Simulation summary

[PET-MAD-S 1.6 (machine-learned potential)] AuCu3-type Sn3Th, -3% (001) biaxial strain: V/N = 25.6 Å^3/atom; vs experiment: unstrained Sn3Th (Pm-3m): volume = 26.31 Å³/atom (diffraction)
[DFT (PBEsol)] Al4P3As (space group Amm2): ρ = 2.722 g/cm3, mean nearest-neighbour distance = 2.379 angstrom, unit cell dimension a = 3.906 angstrom, unit-cell parameter b = 7.808 angstrom, unit-cell edge length c = 11.03 angstrom, average distance from the Al site to its 4 nearest neighbors = 2.391 angstrom